Formula, Space group, Case, observed, Functional, Remark, Result
PbCd4Se5, Imm2, -, -, DFT-r2SCAN, -, volume 30.8 Å³/atom
Hf4NiAs, P4/mcc, -, -, SevenNet-0 (machine-learned potential), -, elastic constant C44 35.16 GPa; Poisson's ratio (Hill average) 0.380; longitudinal speed of sound in a polycrystal 3.894 km/s; transverse speed of sound in a polycrystal 1.714 km/s; elastic Debye temperature 217.7 K
Cu9Zn2, C2/m, -, -, vdW-DF3-opt2, doubtful: it includes the strain energy of another functional's geometry, formation energy -0.05 eV/atom
1T-TiSe2, P-3m1, -0.75% uniaxial strain along [1-100], -, rev-vdW-DF2, -, "density of states within about 0.2 eV of the Fermi level 0.333 states/eV per atom; mean Fermi velocity 3.828 10⁵ m/s; energy relative to the unstrained cell 0.457 meV/atom; uniaxial stress, positive in tension -0.755 GPa"
LaAg6Si2, P4/mmm, -, -, DFT-HSE06, -, calculated band gap 0.00 eV
LiScTaCoCu2Al3, Pm, -1.6% biaxial strain in the (001) plane, -, DFT-r2SCAN, -, volume 14.8 Å³/atom
orthorhombic B4UW, Cmmm, "+3% biaxial strain in the (001) plane, other dimensions held", -, AM05+SOC, doubtful, magnetic moment 0.10 μB/atom
hexagonal CdSeSnTe, P6_3mc, -, -, rev-vdW-DF2, -, electron effective mass 0.17 m_e
monoclinic Br2Ga, C2/m, at 1.5 GPa, -, LAK, -, hole mass (harmonic mean over directions) 0.896 m_e; median energy of the optical transitions 7.487 eV
cubic C6FeMnN6Rb2, Fm-3m, -, -, DFT-r2SCAN, -, volume 15.6 Å³/atom
orthorhombic Cr5Nb, Cmmm, -, -, SevenNet-l3i5 (machine-learned potential), -, lowest optical phonon at the zone centre (negative if imaginary) 101.0 cm⁻¹
trigonal BiSb5Se6Te3, P3m1, -, -, B1WC, -, calculated band gap 1.06 eV
Ti2MoRh, Fm-3m, -, -, PET-OMat-S (machine-learned potential), -, shear modulus (Hill average) 71.84 GPa; Young's modulus (Hill average) 190.8 GPa; elastic constant C11 326.4 GPa; elastic constant C12 113.9 GPa; elastic constant C44 55.02 GPa; Poisson's ratio (Hill average) 0.328
monoclinic As2AuIn, C2/m, -, -, optB88-vdW, -, density of states within about 0.2 eV of the Fermi level 0.248 states/eV per atom; mean Fermi velocity 8.649 10⁵ m/s
chalcopyrite GeMgP2, -, "+3% biaxial strain in the (001) plane, other dimensions held", -, DFT-r2SCAN, doubtful, electron effective mass 0.37 m_e
orthorhombic HfIrSi, Pnma, -, "Debye temperature 323 K (orthorhombic Co2Si-type, ceramic, calorimetric, low-temperature heat capacity)", MACE-MPA-0 (machine-learned potential), -, shear modulus (Hill average) 95.73 GPa; Young's modulus (Hill average) 250.3 GPa; Poisson's ratio (Hill average) 0.307; longitudinal speed of sound in a polycrystal 4.986 km/s; transverse speed of sound in a polycrystal 2.629 km/s; elastic Debye temperature 347.8 K